- Hf3InC (space group Pm-3m): r2SCAN cell volume per atom 18.2 A^3/atom
- TaIr2 (space group Cmcm): r2SCAN cell volume per atom 15.3 A^3/atom
- Zn₃Rh₄Sb (space group I4/mmm): r2SCAN cell volume per atom 14.1 A^3/atom
- MgCu₂O₃ (space group Pmmn): r²SCAN+U cell volume per atom 9.9 A^3/atom [measured: volume = 9.94 Å³/atom (diffraction)]
- ZnBa₃O (space group Pm3̄m): r2SCAN cell volume per atom 32.6 A^3/atom
- CdBeGe₂P₄ (space group I4̄): r²SCANh cell volume per atom 19.8 A^3/atom
- HfSr₂O₄ (space group P4₂/ncm): PBE0 cell volume per atom 15.2 A^3/atom
- CuYSb₂ (space group P4/nmm): PBEsol cell volume per atom 21.9 A^3/atom